Computed values

Q: What does r²SCAN+D4 give for Hg4O2BrF (space group No. 5)?
A: The total magnetic moment per atom is 0.00 μB per atom.

Task: estimate the rev-vdW-DF2 result for BaBe4As2Se2 (space group No. 38).
Answer: total magnetic moment per atom 0.00 μB per atom

Q: What does PBE give for calcium subnitride (space group No. 166)?
A: The formation energy per atom is -0.75 eV per atom.

Q: What does r2SCAN give for NaDyS2 (space group No. 166)?
A: The theoretical density is 4.61 g/cm^3 and the formation energy with respect to competing phases is -161 meV/atom.

Q: What does PBE give for Zr2CH (space group No. 227)?
A: The computed band gap is 0.00 eV.

Task: estimate the r²SCAN+rVV10 result for Na2CdSe2 (space group Cmc21).
Answer: formation energy per atom -1.07 eV per atom

Q: What does r2SCAN give for Ag6Cr2O9 (space group No. 164)?
A: The total magnetic moment per atom is 0.00 μB per atom.

Task: estimate the r2SCAN result for Sc6Ta3N7 (space group P-3m1) (no spin).
Answer: theoretical density 7.78 g/cm^3, E_coh per atom 6.86 eV per atom and DOS at EF 0.239 per eV per atom

Q: What does PBE give for NaCrF3 (space group No. 2)?
A: The maximum atomic magnetic moment μ_max is 3.03 μ_B, the volume magnetization μ0M is 0.68 T and the ferromagnetic stabilization energy relative to the lowest competing magnetic order is 2 meV per magnetic atom.

Task: estimate the r2SCAN result for Sr4MnTe5 (space group No. 166).
Answer: total magnetic moment per atom 0.00 μB per atom

Task: estimate the r²SCAN+U result for KMn2F6 (space group No. 225).
Answer: V/N 14.4 Å3/atom

Task: estimate the r2SCAN result for RuIr2B2 (space group No. 194).
Answer: formation energy per atom -0.23 eV per atom

Task: estimate the r²SCAN+D3 result for BaLaO2Br (space group Cmmm).
Answer: theoretical density 5.35 g/cm^3 and formation energy with respect to competing phases 49 meV/atom

Q: What does PBE give for CsTl2VS4 (space group No. 40)?
A: The theoretical density is 4.77 g/cm^3, the formation energy with respect to competing phases is 15 meV/atom and the E_coh per atom is 3.61 eV per atom.

Q: What does r2SCAN give for Cs3Mo5S10Cl3 (space group No. 4)?
A: The total magnetic moment per atom is 0.00 μB per atom.

Task: estimate the PBE result for SmLuO3 (space group Pnma).
Answer: theoretical density 9.39 g/cm^3 and formation energy with respect to competing phases 101 meV/atom

Task: estimate the r2SCAN result for LuUCN (space group P4/mmm).
Answer: theoretical density 12.59 g/cm^3, formation energy with respect to competing phases 28 meV/atom, E_coh per atom 6.68 eV per atom and DOS at EF 0.49 per eV per atom

Q: What does r²SCAN+rVV10 give for dicopper tin trisulfide (space group No. 1)?
A: The formation energy per atom is -0.42 eV per atom.
In experiments on Cu2SnS3 (phase not stated), the formation enthalpy is -242.6 kJ/mol (298 K, EMF).

Task: estimate the r2SCAN result for Ag2BaGeS4 (space group No. 121).
Answer: V/N 23.7 Å3/atom
In the lab, it shows a volume of 23.36 Å³/atom (diffraction).

Q: What does r2SCAN give for NaIrSn4 (space group No. 140)?
A: The V/N is 24.6 Å3/atom.

Task: estimate the r2SCAN result for K2NiAs2 (space group No. 63).
Answer: maximum atomic magnetic moment μ_max 0.48 μ_B, volume magnetization μ0M 0.00 T, absolute value of the spin polarization at EF 0.0 % and ferromagnetic stabilization energy relative to the lowest competing magnetic order -17 meV per magnetic atom

Task: estimate the r2SCAN result for PtTcF6 (space group No. 12).
Answer: V/N 14.8 Å3/atom

Q: What does r2SCAN give for LaIr4Pb (space group F-43m)?
A: The total magnetic moment per atom is 0.00 μB per atom.

Q: What does HSE06 give for Li2ZnB2O5 (space group No. 14)?
A: The computed band gap is 6.31 eV.